Calculated properties

Na4B2O5 [C2/c], holes | r²SCAN + SOC (remark: The holes are so heavy that they may hop rather than move in bands, which the calculation assumes) | (PF/τ)_max (300 K) 11 ×10¹⁰ W/(m K² s) | (PF/τ)_max (600 K) 11 ×10¹⁰ W/(m K² s) | (PF/τ)_max (900 K) 11 ×10¹⁰ W/(m K² s)
SmAuAl [Pnma] | r2SCAN | electron–phonon mass-enhancement parameter λ 0.52 | Σλ_ν/λ for the three lowest phonon branches (ν = 1–3) 21 % | superconducting transition temperature neglecting 4f magnetic moments 1.0 K | SC transition temperature including gap anisotropy in the absence of 4f moments 1.1 K | superconducting transition temperature from the McMillan equation without 4f moments 1.2 K | Allen-Dynes superconducting critical temperature in the absence of 4f moments 1.2 K
zinc telluride [P6₃mc] | r²SCAN and r²SCAN+rVV10 | high-frequency dielectric constant ε∞ 7.78 | phonon contribution to the static permittivity 2.44 | refractive index 2.79 | birefringence Δn 0.005 | sub-gap reflectivity R 0.223 | optical polarizability 9.30 Å³ per formula unit [lab value: ZnTe (F-43m): electronic permittivity = 7.28; ZnTe (cubic, point group -43m, F-43m): refractive index = 2.93 (single crystal, at 690 nm)]
Ca1 Mg1 P4 Si2 [I-4] | r2SCAN | ε(0) 14.2
La2 Mg1 Se5 Zn1 [Cmc2₁] | r2SCAN | piezoelectric stress coefficient e33 maximized over crystal orientation 0.25 C/m² | maximum d33 over all directions 3.1 pC/N | largest piezoelectric shear constant d 4.4 pC/N | abs(dh) 2.8 pC/N | longitudinal g_max 17.6 mV m/N | largest squared electromechanical coupling coefficient for thickness vibration 0.4 %
Ba1 La1 Nb1 Ni1 O6 [P1] | r²SCAN+U and HSE06 (remark: signs depend on the cell's orientation) | piezoelectric coefficient e21 0.49 C/m² | piezoelectric coefficient e22 1.20 C/m² | piezoelectric coefficient e23 0.11 C/m² | piezoelectric coefficient e24 0.35 C/m² | piezoelectric coefficient e25 -0.10 C/m² | piezoelectric coefficient e26 -0.32 C/m²
Ag1 Se2 Tm1 [P2₁2₁2₁] | r2SCAN | gravimetric heat capacity at constant volume (298 K) 0.223 kJ/(kg K)
Ca1 N2 Sn1 [Pna2₁] | r2SCAN | Ps 87.2 μC cm⁻² | ferroelectric switching barrier (upper bound) 43.5 meV atom⁻¹ | potential-well depth of the polar phase (upper limit) 43.5 meV atom⁻¹ | upper bound on the ideal switching field 17.2 MV/cm | total-energy difference E(nonpolar reference) − E(polar) 43.5 meV atom⁻¹
rhombohedral chromium sesquisulfide | r2SCAN | pressure coefficient dω/dp of the highest optical phonon 6.0 cm-1/GPa | Gruneisen parameter of the highest phonon mode 1.21 | lowest mode gamma of vibrations at 50 cm-1 or higher 0.0 | bulk modulus 73 GPa
Bi2 Ca2 O2 S3 [C2/m] | r2SCAN | mean atomic volume 21.8 Å³/atom
Co1 K2 O7 V2 [P-42₁m] | r²SCAN+U (remark: without LO-TO splitting) | top zone-centre optical mode 936 cm-1
bertrandite (Be₄Si₂O₇(OH)₂) | r2SCAN | phonon free energy Fph(50 K) 133 meV atom⁻¹ | phonon free energy Fph(100 K) 133 meV atom⁻¹ | phonon free energy Fph(200 K) 130 meV atom⁻¹ | phonon free energy Fph(298 K) 122 meV atom⁻¹ | phonon free energy Fph(600 K) 73 meV atom⁻¹ | phonon free energy Fph(1000 K) -40 meV atom⁻¹
Pt2 Sn3 [P6₃/mmc] | r2SCAN | average second-order on-site IFC of Pt atoms 128 N/m | average second-order on-site IFC of Sn atoms 124 N/m
Ga1 In1 S2 Se2 Zn1 [C2] | r2SCAN | C46 0.3 GPa
zinc sulphide [P6₃mc], n-type carriers | r²SCAN + SOC | thermoelectric power at 900 K and a carrier density of 1e+18 cm⁻³ -431 μV K⁻¹ | thermoelectric power at 900 K and a carrier density of 1e+19 cm⁻³ -237 μV K⁻¹ | thermoelectric power at 900 K and a carrier density of 1e+20 cm⁻³ -85 μV K⁻¹
GeSe2F5 [C2/m] | r²SCAN+rVV10 (remark: has imaginary modes) | largest imaginary phonon frequency -102 cm-1